Calculated properties

compound & symmetry & system & method & remark & result & observed \\
\hline
Au2O & Imma & - & GGA-PBEsol & doubtful: it relaxed to a cell whose proportions differ from the given one's by over 8% & mean atomic volume 16.3 Å³/atom & - \\
NaH$_{6}$PO$_{6}$ & P2$_{1}$2$_{1}$2$_{1}$ & at 7.5 GPa & r²SCAN & doubtful: two programs disagree under PBEsol & length of lattice vector c 11.18 angstrom & NaH6PO6 (P212121): a = 6.606, b = 7.275, c = 11.384 Å (diffraction, on the paper's own axes) \\
Cd3Be2Se4Te & R3m & +3% uniaxial strain along [0001], other dimensions held & HSE & - & mean NN distance 2.505 angstrom; min. Be–1NN distance 2.241 angstrom; longest Be–neighbour distance in the first coordination sphere 2.465 angstrom & - \\
Ru2BC & P-6m2 & - & GGA-PBEsol & doubtful: the average over energy may be far from the value at the Fermi level itself, and can even change the other way & density of states within about 0.4 eV of the Fermi energy 0.386 states/eV per atom & - \\